With PBEsol+U, we obtain for GdCuOSe [P4/nmm] a highest spin moment of any atom of 6.852 μ_B. With PBEsol+SOC, we obtain for KUCuS3 [Cmcm] a density of states N(E) averaged over approximately E_F ± 0.4 eV of 0.845 states/eV per atom, a highest spin moment of any atom of 1.629 μ_B and a maximum absolute site-resolved orbital moment m_orb of 2.246 μ_B. With PBEsol+D3(BJ), we obtain for ordered Ga0.5Al0.5Se [P-6m2] (under biaxial strain of -3% in the (0001) plane, other dimensions fixed) a m_e* of 0.54 m_0. Calculations on Ag6ZnGa [P4/mmm] with r2SCAN (remark: doubtful: the k-mesh, or the interpolation on it, may be too coarse) yield a unit cell dimension a of 4.105 Å and a c of 7.924 Å. With r2SCAN, we obtain for Ca2NbIrO6 [Fm-3m] a lowest q = 0 optical phonon frequency ν_opt (minus sign if imaginary) of -223.0 cm-1. Calculations on MoClI3 [P63mc] with B1WC yield a highest spin moment of any atom of 1.563 μ_B. Calculations on YGaSnSi [P4/mmm] (under biaxial strain of +3% in the (110) plane, other dimensions fixed) with HSE06 yield a density of states N(E) averaged over approximately E_F ± 0.2 eV of 0.331 states/eV per atom, an energy relative to the unstrained structure of 19.61 meV atom⁻¹ and a mean biaxial stress (tension positive) of 4.572 GPa. Calculations on Co3Cu3Sb2 [Amm2] with PET-OMat-S (machine-learned potential) yield a polycrystalline shear modulus in the Voigt-Reuss-Hill approximation of 47.43 GPa, a polycrystalline Young's modulus (Hill) of 126.1 GPa, a Poisson's ratio ν_H in the Hill approximation of 0.330, a longitudinal wave speed c_L in a polycrystal of 4.467 km s⁻¹, a transverse acoustic velocity v_T in polycrystalline form of 2.253 km s⁻¹ and a Debye temperature from elastic wave velocities of 315.3 K. With PBEsol, we obtain for ZrFeCoGa [F-43m] a bulk modulus B_0 of 192 GPa. Calculations on Sr2WTiO6 [C2/m] with TM yield a formation energy of -2.89 eV per atom. As measured, Ca3GeO (Imma) has a band gap of 0.8 eV (powder, diffuse reflectance). With HSE06, we obtain for Ca3GeO [Imma] a computed bandgap energy of 0.62 eV. Calculations on ordered Cd0.6Hg0.4Te [Imm2] with Stillinger-Weber (force field) (remark: without LO-TO splitting) yield an ω_max(Γ) of 200 cm-1.